HSEsol predicts that orthorhombic ZnSiAsP [I212121] (remark: without LO-TO splitting) has an ω_max(Γ) of 486 cm^-1.

HSE06 gives orthorhombic GaNd3Te2 [Immm] an enthalpy of formation of -1.4 eV per atom.

r2SCAN predicts that orthorhombic IrSc3B7 [Cmcm] has a volume per atom of 10 Å^3/atom.

ensemble Monte Carlo (on r2SCAN's valleys corrected by HSE06) gives thiospinel Co2ZnS4 an electron drift velocity vd at E = 100 kV/cm of 0.51 10⁷ cm/s.

r2SCAN predicts that hexagonal InMgLi [P63/mmc] has a bulk modulus B0 of 38 GPa.

r2SCAN+rVV10 predicts that hexagonal BiAuCa [P63mc] has a volume per atom of 26 Å^3/atom. Experimentally, BiAuCa (F-43m) has a volume of 26.80 Å³/atom (diffraction).

r2SCAN gives tetragonal Ga2AsP [P-4m2] (temperature: 300) a c-axis lattice thermal conductivity at 300 K from the Boltzmann transport equation with r2SCAN of 30.63 W m⁻¹ K⁻¹. When GaP0.5As0.5 (alloy, F-43m) is measured, the thermal conductivity is 0.14 W/(cm K), or 14 W/(m K) (polycrystal, 273 K, Te-, Se- or Si-doped, n = 2-4e18 cm-3).

r2SCAN predicts that rhombohedral Ba2AsBr [R-3m] has a shear modulus of 16 GPa and a Young's modulus of elasticity of 40 GPa.